Mg1 Nb2 O4 (Pbcn) by r²SCAN -> formation energy -2.75 eV/atom
Li1 Nb1 S1 Se1 (P63mc) by r²SCAN+rVV10 -> formation energy -1.35 eV/atom
Al1 H3 Mo3 N8 O1 Si2 (Cm) by r²SCAN+D4 -> magnetic moment 0.00 μB per atom
Al7 Hf2 Na1 Si1 (P4/nmm) by r²SCAN -> magnetic moment 0.00 μB per atom
IrVO4 (I41md) by HSE06 -> calculated minimum direct energy gap 0.75 eV, calculated density 8.38 g/cm3, energy relative to the most stable decomposition products 24 meV per atom
Ba6Ca6Mg(CO3)13 (R3) by an estimate of Ce³⁺'s light (PBEsol ΔSCF and a learned potential's force constants, scaled to measurement) -> estimated Ce³⁺ 5d–4f photoluminescence (PL) energy 3.26 eV
Li2MgSn6B16N16Se14 (P3) by r²SCAN+rVV10 -> calculated density 4.23 g/cm3, energy relative to the most stable decomposition products 30 meV per atom, cohesion energy 5.46 eV/atom
RbInGa2F8 (Pmmn) by r²SCAN+rVV10 -> calculated density 4.72 g/cm3, energy relative to the most stable decomposition products 5 meV per atom, cohesion energy 4.21 eV/atom